CaSc2Au3 (space group P4/mmm) by PET-MAD-S 1.6 (machine-learned potential) -> atomic volume 21 Å³ per atom
LaTi2NiPd (space group I4mm) by DFT (r2SCAN) -> atomic volume 19 Å³ per atom
intermetallic W2AgCuAl8 (space group P312) by EAM (force field) (remark: doubtful: it relaxed to a cell whose proportions differ from the given one's by over 8%) -> atomic volume 16 Å³ per atom
zincblende boron monoarsenide, uniaxial strain ∥ [001]: -3% by DFT (r2SCAN) -> atomic volume 13 Å³ per atom [experiment: unstrained BAs (F-43m): volume 13.63 Å³/atom (diffraction)]
HfRhCuSi2 (space group I-4m2) by DFT (r2SCAN) -> atomic volume 15 Å³ per atom
BeCdZn2Se4 (space group R3m) by DFT (PBEsol) -> atomic volume 22 Å³ per atom
ordered La3AsSb0.5P0.5Bi (space group C2/m) by MACE-MPA-0 (machine-learned potential) -> atomic volume 33 Å³ per atom
BiS2 (space group P21) by rVV10 -> atomic volume 25 Å³ per atom